First-principles data

According to RPBE, rock-salt NiO has a computed energy gap of 1.03 eV. In experiments on NiO (Fm-3m), the band gap is 3.8 eV (rocksalt, reflectance).
At the evGW0 level, rock-salt RbCl (structure relaxed with r2SCAN+rVV10) shows a computed energy gap of 8.68 eV. As measured, RbCl (Fm-3m) has a band gap of 8.3 eV.
According to HSE06, Li2Pt3B [P4332] has a unit cell dimension a of 6.776 Å. When it is measured, a = 6.755 Å (filled β-Mn type).
At the vdW-DF-cx level, brucite Mg(OH)2 [P-3m1] shows a V/N of 8.0 Å³ per atom. In experiments on it, the volume is 8.20 Å³/atom (diffraction).
At the PBE+D3 level, CeMoO4Cl [Pc] shows a unit cell dimension a of 9.630 Å, a unit cell dimension b of 5.865 Å, a lattice parameter c of 7.628 Å and an angle β between lattice vectors a and c of 90.13 deg.
At the r2SCAN+D3 level, wurtzite ZnS shows a unit cell dimension a of 3.786 Å and a lattice parameter c of 6.214 Å. When it is measured, a = 3.811, c = 6.234 Å (wurtzite, 300 K).
According to optB88-vdW, zircon-type HoPO4 has a stiffness matrix element C33 of 369 GPa, a stiffness matrix element C44 of 76.9 GPa and a stiffness matrix element C66 of 18.1 GPa.
At the CAM-B3LYP level, RbAuCl4 [C2/c] (structure relaxed with r2SCAN+rVV10) shows a computed direct band gap of 6.19 eV.
According to PBE, Ba6SbB3S12 [P2_1/c] has an enthalpy of formation of -1.42 eV/atom.
According to SCAN, Mo2C [Pbcn] has a V/N of 12.3 Å³ per atom.
At the vdW-DF2 level, rock-salt BaSe shows a TO phonon frequency at Γ of 100 1/cm. In the lab, it shows a zone-centre TO phonon of 100 cm⁻¹.
At the r2SCAN level, CaGa2O4 [Pna2_1] (remark: of the electrons alone, at long wavelengths) shows an optical index n of 1.81 and a birefringence δ of 0.0431. Measurements on CaGa2O4 (phase not stated) find a refractive index of 1.778 (at 589 nm, greatest principal value).
At the r2SCANh level, CdIn2S4 [Fd-3m] shows a V/N of 23.1 Å³ per atom. When CdIn2S4 (Fd-3m) is measured, the volume is 22.48 Å³/atom (diffraction).
At the HSE06 level, alpha-SnSe shows a unit cell dimension a of 11.667 Å, a unit cell dimension b of 4.140 Å and a lattice parameter c of 4.610 Å. Measurements on SnSe (Pnma) find a = 11.501, b = 4.153, c = 4.445 Å (orthorhombic Pnma layered, 295 K, earlier experimental crystal structure, on the paper's own axes).
According to PBE, CaSnSiO5 [C2/c] (remark: of the electrons alone, at long wavelengths) has an optical index n of 1.86 and a birefringence δ of 0.0513. When CaSnSiO5 (C2/c) is measured, the refractive index is 1.784 (malayaite, at 589 nm, single value given for biaxial mineral).
According to PBE, ilmenite FeTiO3 [R-3] has a net magnetic moment μ of 0.80 Bohr magnetons per atom.
According to HSE06, rhombohedral perovskite PrAlO3 (remark: of the electrons alone, at long wavelengths) has an optical index n of 2.03 and a birefringence δ of 0.0214.
At the B3LYP level, pyrite-type NiS2 [Pa-3] shows a computed energy gap of 2.31 eV. In experiments on it, the band gap is 0.3 eV (cubic pyrite, 300 K, optical studies).
According to r2SCAN, K2NiF4-type Sr2RuO4 has a stiffness matrix element C44 of 64.6 GPa and a stiffness matrix element C66 of 57.8 GPa. In experiments on it, the C44 is 65.7 GPa (300 K, resonant ultrasound spectroscopy) and the C66 is 65.5 GPa (tetragonal layered perovskite, single crystal, 4 K, resonant ultrasound spectroscopy).
According to r2SCAN, Pb4Ga4GeS12 [P-42_1c] has an enthalpy of formation of -0.73 eV/atom.
At the r2SCAN level, Mg2Pb [Fm-3m] shows an atomisation energy per atom of 2.24 eV/atom.
At the r2SCAN level, β-Mg2Si (structure relaxed with r2SCAN+rVV10) shows an ε∞ of 12.7. When it is measured, the electronic permittivity is 13.3.
According to rev-vdW-DF2, zinc-blende CuCl [F-43m] has a unit cell dimension a of 5.379 Å. In experiments on CuCl (F-43m), a = 5.406 Å (γ, cubic, 298 K).
At the r2SCAN+U level, NdFeO3 [Pnma] shows a V/N of 11.9 Å³ per atom. Measurements on NdFeO3 (Pnma) find a volume of 11.82 Å³/atom (293 K, diffraction).
According to HSE06 with spin-orbit coupling, TiS3 [P21/m] (on the r2SCAN+rVV10 structure) has a computed direct band gap of 1.10 eV. Experimentally, TiS3 (P21/m) has a band gap of 1.07 eV (optical absorption).
At the G₀W₀@HSE06 level, rock-salt LiBr [Fm-3m] (on the r2SCAN structure) shows a computed direct band gap of 7.89 eV. When LiBr (Fm-3m) is measured, the band gap is 7.6 eV (NaCl structure).
At the B3LYP level, Rb2ZrF6 [P-3m1] shows an enthalpy of formation of -3.68 eV/atom.
According to r2SCAN+D3, FeSi2 [Cmce] has a net magnetic moment μ of 0.00 Bohr magnetons per atom.
According to r2SCANh, α-Ag3VO4 has a computed direct band gap of 2.28 eV.
At the PBE level, Bi2Fe4O9 [Pbam] shows a unit cell dimension a of 8.045 Å, a unit cell dimension b of 8.593 Å and a lattice parameter c of 6.060 Å. Experimentally, Bi2Fe4O9 (Pbam) has a = 7.905, b = 8.428, c = 6.005 Å (diffraction, on the paper's own axes).
According to vdW-DF3-opt2, Rb2Zn3(SeO3)4 [P2_1/c] has an enthalpy of formation of -1.32 eV/atom.
At the RPBE level, rock-salt PbTe [Fm-3m] shows an isotropic shear modulus of 21.9 GPa, an E (polycrystalline average) of 54.1 GPa, an isotropic Poisson's ratio of 0.234, a stiffness matrix element C11 of 90.1 GPa, a stiffness matrix element C12 of 5.9 GPa and a stiffness matrix element C13 of 5.9 GPa. Experimentally, it has a shear modulus of 22 GPa (cubic, polycrystal, 293 K), a Young's modulus of 56.9 GPa, a Poisson's ratio of 0.28 (rock salt, ultrasonic sound velocity), a C11 of 108 GPa (NaCl structure, single crystal, 298 K, ultrasonic) and a C12 of 7.64 GPa (single crystal, 303.2 K).